DFT results

YInF6 (P4/mmm, #123) (biaxial ε∥ = -0.75%, (110) plane) was studied in DFT (r2SCAN), where its lattice parameter a equals 4.255 Å, its c-axis length equals 8.406 Å, its density equals 3.467 g/cm^3, its average nearest-neighbor distance ⟨dNN⟩ equals 2.094 Å, its shortest In–X distance (X in the first shell) equals 2.037 Å and its longest In bond length in the first coordination shell equals 2.127 Å.
Within DFT-PBE, hcp Sc is found to have a lattice parameter a of 3.320 Å, a c-axis length of 5.164 Å, a density of 3.029 g/cm^3 and an average nearest-neighbor distance ⟨dNN⟩ of 3.216 Å. Experimentally, Sc (P63/mmc) has a = 3.31 Å (hcp) and a density of 3 g/cm³ (298 K).
Within DFT-PBE, wurtzite GaP (P63mc) (+3% biaxial strain in the (0001) plane) is found to have a lattice parameter a of 3.996 Å, a c-axis length of 6.333 Å, a density of 3.817 g/cm^3, an average nearest-neighbor distance ⟨dNN⟩ of 2.399 Å, a shortest Ga–X distance (X in the first shell) of 2.399 Å and a longest Ga bond length in the first coordination shell of 2.432 Å. In experiments on GaP (P63mc), a = 3.842, c = 6.335 Å (nanostructure, synchrotron X-ray diffraction). In experiments on unstrained GaP (zincblende, F-43m), the density is 4.129 g/cm³.
Within DFT-PBEsol, RuPd2Ni3Si3 (Amm2, #38) is found to have a lattice parameter a of 3.616 Å, a b of 10.01 Å, a c-axis length of 6.076 Å, a density of 8.670 g/cm^3, an average nearest-neighbor distance ⟨dNN⟩ of 2.324 Å and a shortest Si–X distance (X in the first shell) of 2.260 Å.
Within DFT-PBEsol, beta-Si3N4 (P63/m) is found to have a lattice parameter a of 7.648 Å, a c-axis length of 2.919 Å, a density of 3.151 g/cm^3, an average nearest-neighbor distance ⟨dNN⟩ of 1.741 Å, a shortest N–X distance (X in the first shell) of 1.738 Å and a longest N bond length in the first coordination shell of 1.746 Å. When Si3N4 (P63/m) is measured, a = 7.604, c = 2.906 Å (295 K, diffraction) and the density is 3.19 g/cm³ (β, hexagonal, theoretical density).
Within PBE+D3(BJ), ordered W0.75Mo0.25Se2 (P-6m2, #187) is found to have a lattice parameter a of 3.280 Å, a c-axis length of 25.55 Å, a density of 8.924 g/cm^3, an average nearest-neighbor distance ⟨dNN⟩ of 2.534 Å, a shortest Mo–X distance (X in the first shell) of 2.528 Å and a longest Mo bond length in the first coordination shell of 2.528 Å.
Nd3Fe20Ge6 (Fm-3m, #225) was studied in DFT-PBE, where its lattice parameter a equals 11.96 Å.
GeReSe4 (P3m1) (at 1.5 GPa) was studied in rev-vdW-DF2, where its lattice parameter a equals 3.541 Å, its c-axis length equals 11.58 Å, its density equals 7.591 g/cm^3, its average nearest-neighbor distance ⟨dNN⟩ equals 2.548 Å and its average of the 6 shortest interatomic distances from the Ge site equals 2.555 Å.
RbPbI3 (Pm-3m, #221) (2 GPa) was studied in DFT (LDA), where its lattice parameter a equals 5.957 Å, its density equals 5.288 g/cm^3 and its average nearest-neighbor distance ⟨dNN⟩ equals 3.226 Å.
Within DFT (r2SCAN), Ba2AlTaO6 (P4/mmm, #123) is found to have a lattice parameter a of 4.007 Å, a c-axis length of 8.017 Å, a density of 7.465 g/cm^3, an average nearest-neighbor distance ⟨dNN⟩ of 2.134 Å, a shortest Al–X distance (X in the first shell) of 2.003 Å and a longest Al bond length in the first coordination shell of 2.032 Å.
CoPdNi2Ge4 (Pm) (-2.4% biaxial strain in the (001) plane) was studied in DFT-PBEsol, where its lattice parameter a equals 5.287 Å, its b equals 3.329 Å, its c-axis length equals 6.091 Å, its density equals 8.879 g/cm^3, its average nearest-neighbor distance ⟨dNN⟩ equals 2.336 Å and its shortest Ge–X distance (X in the first shell) equals 2.267 Å.
CdZnSn4O10 (Amm2) was studied in DFT (r2SCAN), where its lattice parameter a equals 10.54 Å, its b equals 3.939 Å, its c-axis length equals 10.53 Å, its density equals 6.172 g/cm^3 and its average nearest-neighbor distance ⟨dNN⟩ equals 2.030 Å.
ordered In0.8Ga0.2Sb (Cm, #8) (biaxial ε∥ = -1.2%, (001) plane) was studied in DFT-PBE, where its lattice parameter a equals 15.17 Å, its b equals 4.591 Å, its c-axis length equals 11.36 Å, its density equals 5.450 g/cm^3, its average nearest-neighbor distance ⟨dNN⟩ equals 2.788 Å and its shortest In–X distance (X in the first shell) equals 2.842 Å.
ordered Al0.5Ga0.5N (P3m1, #156) was studied in DFT (r2SCAN), where its lattice parameter a equals 3.143 Å, its c-axis length equals 5.093 Å, its density equals 4.752 g/cm^3, its average nearest-neighbor distance ⟨dNN⟩ equals 1.906 Å, its shortest Ga–X distance (X in the first shell) equals 1.932 Å and its longest Ga bond length in the first coordination shell equals 1.962 Å.
Within DFT-PBEsol, GaAl2N3 (Cmc21) (-1.6% biaxial strain in the (001) plane) is found to have a lattice parameter a of 3.087 Å, a b of 16.02 Å, a c-axis length of 5.104 Å, a density of 4.362 g/cm^3, an average nearest-neighbor distance ⟨dNN⟩ of 1.881 Å and a shortest Ga–X distance (X in the first shell) of 1.921 Å.
Within DFT-PBE, Ba3HfTi2O9 (Pmm2, #25) (biaxial ε∥ = -1.2%, (100) plane) is found to have a lattice parameter a of 4.116 Å, a b of 11.98 Å, a c-axis length of 4.133 Å, a density of 6.762 g/cm^3, an average nearest-neighbor distance ⟨dNN⟩ of 2.125 Å and a shortest Ba–X distance (X in the first shell) of 2.788 Å.
Within DFT-PBE, alpha-cristobalite SiO2 ([001] axis strained uniaxially by -1%) is found to have a lattice parameter a of 5.088 Å, a c-axis length of 7.039 Å, a density of 2.190 g/cm^3, an average nearest-neighbor distance ⟨dNN⟩ of 1.625 Å, a shortest Si–X distance (X in the first shell) of 1.625 Å and a longest Si bond length in the first coordination shell of 1.625 Å. In experiments on unstrained SiO2 (cristobalite, tetragonal, P41212), the density is 2.3 g/cm³. In experiments on unstrained SiO2 (low-cristobalite, P41212), a = 4.973, c = 6.95 Å (X-ray diffraction).
Within DFT-PBE, ordered NiGe0.125Si0.875 (Pm, #6) ([001] axis strained uniaxially by +2.4%) is found to have a lattice parameter a of 5.271 Å, a b of 3.279 Å, a c-axis length of 11.57 Å, a density of 6.133 g/cm^3, an average nearest-neighbor distance ⟨dNN⟩ of 2.302 Å and a shortest Ge–X distance (X in the first shell) of 2.356 Å.
LiInTe2 (P3m1, #156) was studied in DFT-PBEsol, where its lattice parameter a equals 4.508 Å, its c-axis length equals 7.272 Å, its density equals 4.892 g/cm^3, its average nearest-neighbor distance ⟨dNN⟩ equals 2.712 Å, its shortest Te–X distance (X in the first shell) equals 2.636 Å and its longest Te bond length in the first coordination shell equals 2.898 Å. In experiments on LiInTe2 (tetragonal, I-42d), the density is 4.87 g/cm³.
ordered In0.5Sc0.5N (P3m1, #156) ([1-100] axis strained uniaxially by -2%) was studied in DFT-PBEsol, where its lattice parameter a equals 3.490 Å, its c-axis length equals 5.502 Å, its density equals 5.300 g/cm^3, its average nearest-neighbor distance ⟨dNN⟩ equals 2.105 Å, its shortest N–X distance (X in the first shell) equals 2.092 Å and its longest N bond length in the first coordination shell equals 2.176 Å.
RuPdNi2Ge4 (Pm, #6) (biaxial ε∥ = +0.75%, (100) plane) was studied in DFT-PBE, where its lattice parameter a equals 5.683 Å, its b equals 3.306 Å, its c-axis length equals 6.354 Å, its density equals 8.561 g/cm^3, its average nearest-neighbor distance ⟨dNN⟩ equals 2.434 Å and its shortest Ru–X distance (X in the first shell) equals 2.392 Å.
Within PBE+D3(BJ), ordered WSe0.25Te1.75 (Pm, #6) (biaxial ε∥ = -1.5%, (001) plane) is found to have a lattice parameter a of 6.105 Å, a b of 3.409 Å, a c-axis length of 13.80 Å, a density of 9.875 g/cm^3, an average nearest-neighbor distance ⟨dNN⟩ of 2.711 Å and a shortest Se–X distance (X in the first shell) of 2.626 Å.
monoclinic Rb2MoO4 ([100] axis strained uniaxially by +3%) was studied in DFT-PBE, where its lattice parameter a equals 13.39 Å, its b equals 6.324 Å, its c-axis length equals 8.000 Å, its density equals 3.631 g/cm^3, its average nearest-neighbor distance ⟨dNN⟩ equals 2.097 Å and its shortest O–X distance (X in the first shell) equals 1.783 Å. Experiment gives unstrained Rb2MoO4 (C2/m) a density of 3.85 g/cm³.
Within rev-vdW-DF2, ScGe2SbTe5 (P3m1) (+3.6% uniaxial strain along [11-20]) is found to have a lattice parameter a of 4.227 Å, a c-axis length of 16.87 Å, a density of 5.918 g/cm^3, an average nearest-neighbor distance ⟨dNN⟩ of 2.913 Å, a shortest Te–X distance (X in the first shell) of 2.882 Å and a longest Te bond length in the first coordination shell of 3.280 Å.
Within DFT (LDA), Sr2AlNbO6 (P4/mmm, #123) is found to have a lattice parameter a of 3.889 Å, a c-axis length of 7.698 Å, a density of 5.578 g/cm^3, an average nearest-neighbor distance ⟨dNN⟩ of 2.057 Å, a shortest Nb–X distance (X in the first shell) of 1.940 Å and a longest Nb bond length in the first coordination shell of 1.945 Å.
WTaSTe3 (P3m1, #156) (2 GPa) was studied in rev-vdW-DF2, where its lattice parameter a equals 3.451 Å, its c-axis length equals 13.37 Å, its density equals 9.389 g/cm^3, its average nearest-neighbor distance ⟨dNN⟩ equals 2.663 Å, its shortest S–X distance (X in the first shell) equals 2.456 Å and its longest S bond length in the first coordination shell equals 2.456 Å.
NaPb3 (P4/mmm, #123) was studied in DFT (r2SCAN), where its lattice parameter a equals 4.832 Å, its c-axis length equals 5.005 Å, its density equals 9.158 g/cm^3, its average nearest-neighbor distance ⟨dNN⟩ equals 3.417 Å, its shortest Na–X distance (X in the first shell) equals 3.417 Å and its longest Na bond length in the first coordination shell equals 3.479 Å.
Within DFT-PBE, IrPt3Ge2Si2 (Pm, #6) (biaxial ε∥ = +1%, (001) plane) is found to have a lattice parameter a of 5.666 Å, a b of 3.707 Å, a c-axis length of 6.101 Å, a density of 12.69 g/cm^3, an average nearest-neighbor distance ⟨dNN⟩ of 2.450 Å and a shortest Pt–X distance (X in the first shell) of 2.397 Å.
ordered Sn0.5Ge0.25Si0.25O2 (Cmm2, #35) was studied in DFT-PBEsol, where its lattice parameter a equals 6.407 Å, its b equals 6.422 Å, its c-axis length equals 6.027 Å, its density equals 6.241 g/cm^3, its average nearest-neighbor distance ⟨dNN⟩ equals 1.874 Å and its shortest Si–X distance (X in the first shell) equals 1.803 Å.
B20 MnSi (P213) (+0.8% uniaxial strain along [111]) was studied in DFT (LDA), where its lattice parameter a equals 4.442 Å, its density equals 6.294 g/cm^3, its average nearest-neighbor distance ⟨dNN⟩ equals 2.247 Å, its shortest Mn–X distance (X in the first shell) equals 2.243 Å, its longest Mn bond length in the first coordination shell equals 2.740 Å and its mean strain normal to the load axis equals -0.164 %. Measurements on unstrained MnSi (cubic, P213) find a = 4.557 Å and a density of 5.9 g/cm³.
Within DFT-PBE, GeSiCSn (Cm, #8) (biaxial ε∥ = +3%, (001) plane) is found to have a lattice parameter a of 13.92 Å, a b of 3.917 Å, a c-axis length of 6.476 Å, a density of 4.922 g/cm^3, an average nearest-neighbor distance ⟨dNN⟩ of 2.146 Å and a shortest Si–X distance (X in the first shell) of 1.917 Å.
Within DFT-PBEsol, IrCS4 (P21/c, #14) is found to have a lattice parameter a of 6.939 Å, a b of 5.670 Å, a c-axis length of 5.706 Å, a density of 5.241 g/cm^3, an average nearest-neighbor distance ⟨dNN⟩ of 1.896 Å and a lattice angle β of the conventional cell of 110.2 °.